When AgAl5 [P4/mmm] is calculated with GGA-PBEsol, the near-Fermi-level density of states (DOS, window half-width ≈ 0.2 eV) is 0.375 states/eV per atom, the intraband plasma frequency ωp (isotropic average) is 9.685 eV, the in-plane Drude plasma frequency is 10.57 eV, the Drude plasma energy ħω_p along the c axis is 7.599 eV, the mean ρ0 × λ over crystal directions is 6.798 10⁻¹⁶ Ω m² and the bulk resistivity × MFP, basal plane is 5.811 10⁻¹⁶ Ω m².

We ran MACE-MPA-0 (machine-learned potential) on Au1 Ba3 Ca1 [#221] and found that its E_f is -0.26 eV/atom.

When Al1 B2 Ga1 P4 [#6] is calculated with r²SCAN+SOC, the directionally averaged hole effective mass (harmonic mean) is 0.299 mₑ.

When Bi1 La1 O2 Se1 [#11] (-1.5% uniaxial strain along [001]) is calculated with r²SCAN (remark: without LO-TO splitting), the maximum zone-center phonon frequency (no LO-TO splitting) is 436 cm^-1.

When Ag1 Ge2 S4 Y1 [#10] is calculated with r²SCAN, the ρ is 4.713 g cm⁻³, the mean NN distance is 2.716 angstrom, the cell length a is 6.598 angstrom, the unit-cell parameter b is 3.895 angstrom, the c-axis lattice parameter is 6.832 angstrom and the conventional-cell β is 109.3 deg.

When Cu2 Sn1 Te3 [#44] (-0.8% biaxial strain in the (001) plane) is calculated with LAK, the near-Fermi-level density of states (DOS, window half-width ≈ 0.2 eV) is 0.065 states/eV per atom.

When Al1 Au1 La1 Zn2 [#44] is calculated with HSE (remark: doubtful: it includes the strain energy of another functional's geometry), the E_f is -0.55 eV/atom.

When Mg2AgGaSe4 [I-42m] is calculated with r²SCAN, the computed lowest direct bandgap is 2.000 eV.

We ran rev-vdW-DF2 on SnPtS2Se2 [Cm] and found that its computed Eg is 0.29 eV.

We ran r²SCAN on C1 Si1 Sn1 [#44] and found that its lowest q = 0 optical phonon frequency ν_opt (minus sign if imaginary) is 92.31 cm^-1.

When SnGeO2 [P4mm] (-3% biaxial strain in the (001) plane) is calculated with r²SCAN+rVV10, the cell volume per atom is 14.7 Å^3/atom.

We ran HSE on Cs2 F4 K1 Rb1 [#10] and found that its lowest q = 0 optical phonon frequency ν_opt (minus sign if imaginary) is 45.16 cm^-1.

When MgHgZn2Te3Se [Cm] is calculated with HSE, the electron effective mass m* is 0.12 mₑ.

We ran HSE06+D3(BJ) on O5 S1 Ti3 [#157] and found that its computed Eg is 3.35 eV.

We ran EV93 on C4 Hf1 Si1 Ti2 [#156] and found that its electron effective mass m* is 0.71 mₑ.

When Cs2 O3 Pb1 [#36] is calculated with GGA-PBEsol (remark: without LO-TO splitting), the maximum zone-center phonon frequency (no LO-TO splitting) is 568 cm^-1.

When Hf1 Sb1 Zn2 [#119] is calculated with r²SCAN, the cell volume per atom is 18.2 Å^3/atom.

We ran HSE on MnGa2S4 [I-4] (+1.5% biaxial strain in the (001) plane) and found that its cell length a is 5.594 angstrom, its c-axis lattice parameter is 10.10 angstrom, its ρ is 3.389 g cm⁻³, its mean NN distance is 2.311 angstrom, its minimum first-shell coordination distance d_min of Ga is 2.284 angstrom and its longest center-to-vertex distance in the Ga coordination polyhedron is 2.295 angstrom. Experiment gives unstrained MnGa2S4 (I-4) a = 5.46 Å (single crystal, X-ray diffraction). Experiment gives unstrained MnGa2S4 (α, C2/c) a density of 3.6 g/cm³ (X-ray density).

When Cl3 F1 K2 V1 [#71] is calculated with r²SCAN (remark: not the ground state), the net magnetization is 0.43 Bohr magnetons per atom.

We ran PET-MAD-S 1.6 (machine-learned potential) on In2GaSb3 [Cmc21] and found that its lowest q = 0 optical phonon frequency ν_opt (minus sign if imaginary) is 32.81 cm^-1, its average κL at 300 K is 8.814 W/m-K and its average lattice thermal conductivity of the isotopically pure crystal at 300 K is 8.865 W/m-K.

When SrCu2O2 [I41/amd] (+2% uniaxial strain along [001]) is calculated with r²SCAN+D4 (remark: without LO-TO splitting), the maximum zone-center phonon frequency (no LO-TO splitting) is 598 cm^-1.

We ran GGA-PBEsol on Au1 Si1 Sr1 [#119] and found that its elastic constant C33 is 132.1 GPa, its elastic constant C44 is 27.06 GPa, its intraband plasma frequency ωp (isotropic average) is 3.096 eV, its in-plane Drude plasma frequency is 2.912 eV, its Drude plasma energy ħω_p along the c axis is 3.435 eV and its mean ρ0 × λ over crystal directions is 22.53 10⁻¹⁶ Ω m².

We ran rVV10 on W2O2Cl5F [C2/m] and found that its near-Fermi-level density of states (DOS, window half-width ≈ 0.4 eV) is 0.621 states/eV per atom, its G_VRH is 23.23 GPa, its Young's modulus (Voigt–Reuss–Hill average) is 57.00 GPa, its ω_max(Γ) of the simulation cell is 782.8 cm^-1 and its Poisson's ratio (Hill) is 0.227.

When Bi2 Se3 [#11] is calculated with GGA-PBEsol, the cell length a is 7.224 angstrom, the unit-cell parameter b is 4.120 angstrom, the c-axis lattice parameter is 10.22 angstrom, the ρ is 7.153 g cm⁻³, the mean NN distance is 2.851 angstrom and the conventional-cell β is 91.03 deg. As measured, Bi2 Se3 (R-3m) has a density of 7500 kg/m³.

When Cd1 Pb2 Se5 Zn2 [#160] is calculated with GGA-PBEsol, the directionally averaged hole effective mass (harmonic mean) is 0.538 mₑ.

We ran GGA-PBEsol on Ge [#63] and found that its near-Fermi-level density of states (DOS, window half-width ≈ 0.2 eV) is 0.436 states/eV per atom and its mean magnitude of the group velocity on the Fermi surface is 14.21 10⁵ m/s.

We ran r²SCAN on Au7 Rh1 [#225] (on the lattice of Ir7Rh) and found that its near-Fermi-level density of states (DOS, window half-width ≈ 0.2 eV) is 0.411 states/eV per atom.

When cubic perovskite SrSiO₃ (at 15 GPa) is calculated with DD-r²SCANH, the computed lowest direct bandgap is 7.941 eV.

When Hf2 In3 Mg6 Zr1 [#12] is calculated with r²SCAN, the lowest q = 0 optical phonon frequency ν_opt (minus sign if imaginary) is 76.72 cm^-1.

When Ag2CO3 [P21/m] (+0.75% shear strain between [001] and [010]) is calculated with r²SCAN, the E_strained − E_unstrained is 0.054 meV/atom and the shearing stress (τ) is 0.190 GPa.

When TiTa3Nb2N6 [R32] is calculated with r²SCAN, the cell volume per atom is 10.4 Å^3/atom.

We ran WC on Au1 Rh1 [#70] and found that its cell volume per atom is 15.5 Å^3/atom.